Sn₂TiO₄ [P-3m1] / r²SCAN+rVV10 / theoretical band gap: 1.87 eV [experimental value: Sn2TiO4 (P42/mbc): optical gap = 1.5 eV (roughly, the onset of the photovoltage, at an unstated temperature, by surface photovoltage spectroscopy, on a powder)]
6H-ZnS [P63mc] / DSH / theoretical band gap: 4.06 eV [experimental value: band gap = 3.84 eV (6H)]
ZnAl₂S₄ (zinc thioaluminate) [P-42m], with the lattice vectors of ZnAl₂Se₄ / DD-RSH-CAM / theoretical band gap: 3.85 eV [experimental value: unstrained ZnAl2S4 (Fd-3m): band gap = 3.5 eV (single crystal, 300 K, optical absorption edge)]
Be₂Cd₂STe₃ [P-4m2], with the lattice vectors of Be₂Zn₂STe₃ / PBEsol+D3 / theoretical band gap: 0.85 eV